Simulation summary

DFT-PBEsol predicts that half-Heusler HfPtGe (F-43m) (+1.6% uniaxial strain along [001]) (remark: doubtful) has an electron effective mass m* of 1.01 m_e.
DFT-PBEsol predicts that cubic caesium auride (CsAu) (#221) ((110) biaxial strain, ε = -2.4%) (remark: doubtful) has an electron effective mass m* of 0.20 m_e.
DFT (LDA) predicts that AlB2N2P (I-4m2) (-2.4% biaxial strain in the (001) plane) has an electron effective mass m* of 0.31 m_e.
DFT (r2SCAN) gives wurtzite zinc telluride an electron effective mass m* of 0.12 m_e. Experiment gives ZnTe (F-43m) an electron mass of 0.13 m_e.
DFT-PBEsol gives zinc-blende CdTe (F-43m) an electron effective mass m* of 0.05 m_e. Experimentally, CdTe (F-43m) has an electron mass of 0.1 m_e (zincblende, 300 K).
DFT-PBE predicts that oldhamite (calcium sulphide) (P = 1 GPa) has an electron effective mass m* of 0.42 m_e.
PBE+D3(BJ) gives wurtzite AlN (P63mc) (at 6 GPa) an electron effective mass m* of 0.31 m_e.
DFT (LDA) predicts that calcite calcium carbonate (#167) has an electron effective mass m* of 1.78 m_e.
DFT (r2SCAN) gives orthorhombic B<sub>3</sub>N<sub>2</sub>P (#44) an electron effective mass m* of 0.33 m_e.
WC predicts that hexagonal BaLiAs (#187) (P = 1.5 GPa) has an electron effective mass m* of 0.11 m_e.
GLLB-SC gives Ruddlesden-Popper dibarium stannate (#139) an electron effective mass m* of 0.46 m_e.
DFT-PBEsol predicts that cubic cesium strontium chloride has an electron effective mass m* of 0.41 m_e.
DFT (LDA) gives GaAlSb2 (P-4m2) (remark: doubtful) an electron effective mass m* of 0.11 m_e.
DFT (r2SCAN) gives CuAu-ordered Ga<sub>0.5</sub>Al<sub>0.5</sub>N an electron effective mass m* of 0.26 m_e.
DFT (r2SCAN) gives rock-salt BaS (Fm-3m) an electron effective mass m* of 0.44 m_e.
DFT-PBE predicts that tetragonal Li<sub>2</sub>GeN<sub>2</sub> (#139) has an electron effective mass m* of 0.57 m_e.
DFT (LDA) gives wurtzite cadmium(II) sulfide (P = 1.5 GPa) an electron effective mass m* of 0.12 m_e. When CdS (P63mc) at ambient pressure is measured, the electron mass is 0.21 m_e (average weighted mass).
DFT (LDA) gives cubic barium dichloride an electron effective mass m* of 0.84 m_e.
DFT (r2SCAN) predicts that cubic ordered LiI<sub>0.25</sub>Br<sub>0.75</sub> (#221) has an electron effective mass m* of 0.36 m_e.
GFN1-xTB (tight binding) gives zinc-blende BP (F-43m) (at 8 GPa) an electron effective mass m* of 0.51 m_e. Measurements on BP (zincblende, F-43m) at ambient pressure find an electron mass of 0.67 m_e (300 K).
GLLB-SC predicts that MgGeN2 (R-3m) has an electron effective mass m* of 0.45 m_e.
DFT-PBE gives cubic boron monoarsenide (#216) ((111) in-plane biaxial strain of +1.6%, no out-of-plane cell relaxation) an electron effective mass m* of 0.30 m_e.
DFT-PBEsol predicts that O3-RhNaO<sub>2</sub> (#166) (remark: doubtful) has an electron effective mass m* of 0.86 m_e.
DFT-PBEsol predicts that cubic gallium(III) arsenide (shear strain of +1.5% between the [110] and [001] directions) has an electron effective mass m* of 0.02 m_e. In the lab, unstrained GaAs (F-43m) shows an electron mass of 0.07 m_e (300 K).
SCAN gives trigonal Au<sub>3</sub>CsSe<sub>2</sub> (#164) an electron effective mass m* of 0.33 m_e.
rSCAN gives wurtzite cadmium(II) selenide (#186) (P = 1 GPa) an electron effective mass m* of 0.10 m_e. In the lab, CdSe (P63mc) at ambient pressure shows an electron mass of 0.13 m_e (mean value).
GLLB-SC predicts that rock-salt calcia (under uniaxial strain of -1.6% in the [111] direction) has an electron effective mass m* of 0.63 m_e. When unstrained CaO (phase not stated) is measured, the electron mass is 0.68 m_e (700 to 800 K, polaron, Hall mobility).
DFT (r2SCAN) predicts that CdPbS2 (P-4m2) has an electron effective mass m* of 0.37 m_e.
DFT-PBE predicts that rhombohedral MgGeO<sub>2</sub> (#166) has an electron effective mass m* of 0.51 m_e.
rSCAN predicts that sphalerite (zinc(II) sulfide) (P = 10 GPa) has an electron effective mass m* of 0.21 m_e. Measurements on ZnS (cubic, F-43m) at ambient pressure find an electron mass of 0.34 m_e.
optB86b-vdW predicts that tetragonal B<sub>2</sub>AlN<sub>3</sub> (#119) has an electron effective mass m* of 0.44 m_e.
MS2 predicts that tetragonal ordered Mg<sub>0.5</sub>Hg<sub>0.5</sub>S (#115) (under uniaxial strain of -3% in the [001] direction) has an electron effective mass m* of 0.18 m_e.